Computed values

DFT-PBEsol predicts that Al₂GaInP₄ (space group R3m) (uniaxial [0001] strain of +1.5%, laterally clamped) has an average nearest-neighbour interatomic distance of 2.397 Å, a smallest first-neighbour distance of aluminum of 2.374 Å and a longest Al bond length in the first coordination shell of 2.399 Å. DFT-PBE predicts that Ho2CrNi2Si5 (space group Ibam) has a formation energy of -0.7 eV atom⁻¹. MACE-MPA-0+D3(BJ) (machine-learned potential) predicts that AlGa₂O₆Y (space group R3) has a B0 of 171 GPa. DFT-PBEsol predicts that SSn (space group P6₃/mmc) has a theoretical density of 5.291 g cm⁻³, an average nearest-neighbour interatomic distance of 2.885 Å, an a-axis length of 3.867 Å, a unit-cell edge length c of 7.308 Å and a shortest Sn–X distance (X any atom) of 2.885 Å. Experimentally, SSn (orthorhombic, Pnma) has a density of 5.08 g/cm³. DFT-PBE gives NiSi₂ (space group Fm3̄m) (uniaxially strained by -2.4% along [001]) (remark: without LO-TO splitting) a highest Γ-point phonon frequency of 340 cm^-1. hybrid DFT (HSE06) predicts that ilmenite-type ZnSnO3 (space group R-3) has a calculated bandgap energy of 3.0 eV. Experimentally, it has an optical gap of 3.7 eV (at an unstated temperature, by optical absorption). DFT (r2SCAN) gives Ba₂HfO₉SrTi₂ (space group Cmmm) (under biaxial strain of -2% in the (001) plane) (remark: doubtful) a strain energy per atom of 13.42 meV per atom. DFT-PBEsol predicts that Cu₅Mg₃S₇Se (space group P3m1) has a D(E) averaged from about 0.4 eV below to about 0.4 eV above EF of 0.563 states/eV per atom.